DFT results

r2SCAN run on Ca₂BaSeO₆ (R-3) finished: highest zone-center phonon frequency of the computed cell = 689.4 cm^-1, energy relative to the composition-weighted average of Ba₃SeO₆ and Ca₃SeO₆ in their R-3 forms = 105.6 meV per atom
AM05 run on AgCoB (P4/nmm) finished: DOS within ~0.2 eV of E_F = 0.383 states/eV per atom
PBEsol on HSE06 bands+SOC run on Zn₂CaN₂ (P-3m1) finished: isotropically averaged electron mobility μ_e at 300 K = 726.4 cm² V⁻¹ s⁻¹, electron mobility (⊥ c, 300 K) = 746.5 cm² V⁻¹ s⁻¹, electron mobility parallel to c at 300 K = 686.2 cm² V⁻¹ s⁻¹, isotropically averaged hole mobility (T = 300 K) = 76.70 cm² V⁻¹ s⁻¹, basal-plane μ_p at 300 K = 94.17 cm² V⁻¹ s⁻¹, hole mobility parallel to c at T = 300 K = 41.76 cm² V⁻¹ s⁻¹; vs observed: Zn2CaN2 (P-3m1): electron mobility = 12 cm²/(V s) (film, 150 nm, 295 K, Hall mobility, dc Hall effect), electron mobility = 4.3 cm²/(V s) (film, 640 nm, 6e+13 carriers per cm³, 295 K, Hall mobility, ac-field Hall effect), hole mobility = 0.3 cm²/(V s) (film, 150 nm, 2e+13 carriers per cm³, 295 K, Hall mobility, ac-field Hall effect)
HSE06+D3 run on GaInSSe (P6₃mc) finished: average volume per atom = 25.9 Å³ per atom
PBEsol run on bismuth niobate (BiNbO₄) (Cmc2₁) finished: mean electronic dielectric constant ε_∞ = 6.606, polarization-averaged long-wavelength refractive index = 2.570
r²SCAN+D3(BJ) run on H2HgNCl (Pmma), -0.5% uniaxial strain along [010] finished: lowest optical phonon frequency at Γ (imaginary shown as negative) = 45.47 cm^-1
r2SCAN run on Ti4PdPt3Ge4 (P-43m) finished: formation energy = -0.90 eV/atom
r2SCAN run on AlGaTe₂Se (Cm) finished: highest zone-center phonon frequency of the computed cell = 343.7 cm^-1
rVV10 run on Hf₄SSe₅Te₂ (Pm) finished: DOS within ~0.4 eV of E_F = 0.382 states/eV per atom
r²SCAN+D3(BJ)-ATM run on Al₃Ga₂InAs₆ (P3m1) (remark: doubtful: it includes the strain energy of another functional's geometry) finished: formation energy = -0.49 eV/atom
PBEsol run on Ag₃CdPt₆ (Pm) finished: formation energy = -0.07 eV/atom
r2SCAN run on PdNiPt₈ (P4/m), -1.6% biaxial strain in the (001) plane finished: average volume per atom = 14.7 Å³ per atom
LDA run on BeBaSi (Pnma) finished: average volume per atom = 24.0 Å³ per atom
r2SCAN run on Ge₃C (P-3m1) finished: ρ_calc = 5.445 g/cm³, average nearest-neighbor distance = 2.102 angstrom, unit-cell parameter a = 3.643 angstrom, c-axis length = 12.20 angstrom, average C-site bond length (4 nearest neighbors) = 2.039 angstrom
r²SCAN+rVV10 run on Ti3Se2 (I4/mmm) finished: ρ_calc = 5.388 g/cm³, average nearest-neighbor distance = 2.597 angstrom, unit-cell parameter a = 3.358 angstrom, c-axis length = 16.48 angstrom, mean first-shell distance ⟨R⟩ for the Ti site = 2.769 angstrom
HISS run on NiAs-type niobium monosulfide, -1% uniaxial strain along [1-100] finished: DOS within ~0.2 eV of E_F = 0.479 states/eV per atom, mean carrier speed at the Fermi energy = 7.637 10⁵ m/s, energy relative to the unstrained structure = 0.975 meV per atom, uniaxial stress (tension positive) = -2.268 GPa
LDA run on CdZn2S2Te (Imm2) finished: directionally averaged hole effective mass (harmonic mean) = 0.498 mₑ
r2SCAN run on SnHfGe₂O₈ (P2/m) (remark: without LO-TO splitting) finished: highest-frequency Γ mode without LO–TO splitting = 819 cm^-1
r2SCAN run on Be₂Li₃NaTe₂S₂ (Cm) finished: formation energy = -1.04 eV/atom
HSE06 run on LaRuNiP2 (I-4m2) finished: formation energy = -1.08 eV/atom
PBEsol run on Au₃Cd₂Si (R-3m) finished: B_0 = 121 GPa
N12-SX run on HfSTe (C2/m) finished: theoretical VBM–CBM gap = 0.00 eV
LDA run on Se₂I₂BrCl (P1) (remark: doubtful: it includes the strain energy of another functional's geometry) finished: energy relative to the composition-weighted average of SeICl and SeIBr in their P1 forms = -1.581 meV per atom
r2SCAN run on GaAl2BAs4 (R3m) finished: unit-cell parameter a = 3.870 angstrom, c-axis length = 38.15 angstrom, ρ_calc = 4.372 g/cm³, average nearest-neighbor distance = 2.309 angstrom
PBEsol run on GaCo₂Fe (Fm-3m), +0.8% biaxial strain in the (001) plane finished: DOS within ~0.2 eV of E_F = 0.290 states/eV per atom, mean carrier speed at the Fermi energy = 5.875 10⁵ m/s, degree of spin polarisation around E_F = 51.25 %, largest on-site spin moment = 2.769 Bohr magnetons, energy relative to the unstrained structure = 1.042 meV per atom, mean in-plane stress σ_∥ (positive = tensile) = 1.885 GPa
PBEsol+D3 run on CuK₄CsO₂Se (P4/mmm) finished: average volume per atom = 28.1 Å³ per atom
HSE06 run on Ni₂Sc₃Hf (Fmm2) (remark: without LO-TO splitting) finished: highest-frequency Γ mode without LO–TO splitting = 220 cm^-1
r²SCAN+D3(BJ)-ATM run on NbMoY₂Si₂ (P-4m2) finished: average volume per atom = 19.9 Å³ per atom
r2SCAN run on rock-salt strontium sulphide finished: mean phonon thermal conductivity κ_ph at a temperature of 300 K = 13.31 W/(m·K), average lattice thermal conductivity of the isotopically pure crystal at 300 K = 13.42 W/(m·K)
r2SCAN run on K2AuBr2Cl2 (Cmmm), -1.5% biaxial strain in the (001) plane finished: lowest optical phonon frequency at Γ (imaginary shown as negative) = 49.06 cm^-1
r2SCAN run on Sn₂Ag (Fm-3m), +1.6% biaxial strain in the (111) plane finished: unit-cell parameter a = 6.733 angstrom, ρ_calc = 7.527 g/cm³, average nearest-neighbor distance = 2.883 angstrom, distance from tin to the closest atom in its first coordination shell = 2.883 angstrom, distance from Sn to its farthest first-shell neighbor = 2.927 angstrom, out-of-plane strain ε_⊥ for the (111) orientation = -3.420 %
PBEsol run on Cu₂Sc₂Ba₃O₅Te₂ (I4/mmm) finished: formation energy = -2.38 eV/atom